Formula  Space group  Case  Functional  Remark  Result  expt.
Zn2Ga2Se5  P-3m1  -  PBE+D3(BJ)  -  near-Fermi-level density of states (DOS, window half-width ≈ 0.2 eV) 0.261 states/eV per atom  -
Na2Cd3Te4  P-43m  -  PET-OMAD-S (machine-learned potential)  -  average volume per atom 33.6 Å^3/atom  -
AlNbC2  R-3m  -  MACE-MPA-0 (machine-learned potential)  -  compression modulus 249 GPa  -
HfZrSnO6  P3m1  -  DFT-LDA  -  harmonic average of the effective mass of holes over crystal directions 0.971 m_e  -
MgY2NiAg  Cmmm  -  PET-OMat-S (machine-learned potential)  -  formation energy per atom -0.37 eV per atom  -
Ge2STe  Cm  -2.25% biaxial strain in the (100) plane  DFT-LDA  -  calculated energy band gap 0.26 eV  -
Hf2Nb3N5  P-6m2  -  PET-OMat-S (machine-learned potential)  -  C44 154.8 GPa; Poisson's ratio from the Hill-averaged bulk and shear moduli 0.237; polycrystalline longitudinal sound velocity 7.144 km s⁻¹; polycrystalline transverse sound velocity 4.193 km s⁻¹; Debye temperature (elastic) 614.5 K  -
ordered Ge0.25Si0.75O2  P3  -  MACE-MPA-0 (machine-learned potential)  -  average volume per atom 16.8 Å^3/atom  -
NbTaCSi  R3m  -  rev-vdW-DF2  -  near-Fermi-level density of states (DOS, window half-width ≈ 0.2 eV) 0.675 states/eV per atom; mean Fermi speed 4.941 10⁵ m/s  -
VSn2NbTe8  P2/m  -  DFT-LDA  -  magnetization M 0.13 μ_B/atom  -
SiO2 (silica)  P6_322  under biaxial strain of +1.2% in the (0001) plane  DFT (PBE)  -  CBM effective mass 0.57 m_e  SiO2 (amorphous): electron mass = 0.5 m_e (film, tunnelling effective mass, thermally grown thin oxide, Fowler-Nordheim tunnelling)
hcp nickel  P6_3/mmc  under biaxial strain of +1.5% in the (0001) plane  DFT (PBEsol)  -  average volume per atom 10.6 Å^3/atom  unstrained Ni (Fm-3m): volume = 10.94 Å³/atom (diffraction)
rhombohedral tungsten disulfide  -  under biaxial strain of -1.5% in the (0001) plane  PBE0@PBE  -  calculated energy band gap 2.05 eV  unstrained WS2 (3R, R3m): optical gap = 2.07 eV
WRu  P-6m2  -  DFT (PBEsol)  -  lattice parameter along the a axis 2.755 angstrom; length of lattice vector c 4.423 angstrom; crystallographic density Dx 16.28 g/cc; mean NN distance 2.724 angstrom  -
Mn3Co3Pt2  P-4m2  -  PET-OMat-S (machine-learned potential)  -  shear modulus (VRH average) 81.86 GPa; polycrystalline Young's modulus (Hill) 207.6 GPa; C11 212.8 GPa; C12 129.4 GPa; C13 112.4 GPa; C33 209.7 GPa  -
In5SbAs4  I-4m2  -  PET-OMat-S (machine-learned potential)  -  C44 31.59 GPa; Poisson's ratio from the Hill-averaged bulk and shear moduli 0.280; empirically estimated Vickers hardness 3.549 GPa; polycrystalline longitudinal sound velocity 3.798 km s⁻¹; polycrystalline transverse sound velocity 2.099 km s⁻¹; Debye temperature (elastic) 221.7 K  -
A15 Mo3Ga  -  -  SevenNet-0 (machine-learned potential)  -  average volume per atom 15.5 Å^3/atom  volume = 15.06 Å³/atom (65 K, diffraction)
ordered Ta0.5Nb0.5C  P4/mmm  -  WC+SOC  -  near-Fermi-level density of states (DOS, window half-width ≈ 0.2 eV) 0.329 states/eV per atom; mean Fermi speed 8.558 10⁵ m/s  -
LaOs4P12  Im-3  using the LaOs4As12 cell parameters  DFT (PBE)  -  mean NN distance 2.539 angstrom; mean P-site bond distance (CN = 4) 2.523 angstrom  -
Zn2CrMn2O8  Pmn21  -  PBE+U  -  lattice parameter along the a axis 5.834 angstrom; b lattice parameter 5.059 angstrom; length of lattice vector c 9.455 angstrom  -
quartz-type germanium dioxide  -  +3% (0001) biaxial strain, out-of-plane dimension fixed  HSE06@PBE  -  calculated energy band gap 5.18 eV  unstrained GeO2 (hexagonal, quartz type, P3121): band gap = 6.6 eV
FeSb (iron monoantimonide)  P6_3/mmc  FM  DFT (PBEsol)  -  average volume per atom 16.8 Å^3/atom  -
Rh  Fm-3m  -  DFT (PBEsol)  -  near-Fermi-level density of states (DOS, window half-width ≈ 0.2 eV) 1.258 states/eV per atom; mean Fermi speed 6.258 10⁵ m/s; shear modulus (VRH average) 174.5 GPa; polycrystalline Young's modulus (Hill) 438.0 GPa; C11 472.1 GPa; C12 210.9 GPa  shear modulus = 153 GPa, Young's modulus = 372 GPa (fcc), C11 = 413 GPa (single crystal), C12 = 194 GPa (fcc, 300 K)
In3Ga2Sb3As2  Imm2  -  PET-OMat-S (machine-learned potential)  -  formation energy per atom -0.16 eV per atom  -
MgZn2Te3  Pmm2  -  r2SCAN meta-GGA  -  formation energy per atom -0.71 eV per atom  -
HfMoN2  P-3m1  +2% biaxial strain in the (11-20) plane  PET-MAD-S 1.6 (machine-learned potential)  -  elastic strain energy 14.64 meV per atom; mean in-plane stress σ∥ (positive = tensile) 10.66 GPa  -
YLuSi2O7  C2  -0.8% [001] uniaxial strain  DFT (PBEsol)  -  average volume per atom 12.7 Å^3/atom  -
PbSi4Ge5  I-4m2  -  GFN1-xTB (tight binding)  without LO-TO splitting  highest Γ-point phonon frequency 317 cm-1  -
cubic perovskite BaCrO3  Pm-3m  -  DFT-LDA  not the ground state  magnetization M 0.38 μ_B/atom  -
ordered Ca0.5Sr0.5TiO3  Pmm2  +2.25% [100] uniaxial strain  rigid-ion Morse (force field)  doubtful  elastic strain energy 3.275 meV per atom; uniaxial stress (tension positive) 3.859 GPa  -
Sc5GaN6  P4/mmm  -  PET-OMat-S+D3(BJ) (machine-learned potential)  -  average volume per atom 11.0 Å^3/atom  -
ordered Zn0.5Cd0.25Hg0.25Te  Cm  -  PET-OMat-S (machine-learned potential)  -  average volume per atom 32.9 Å^3/atom  -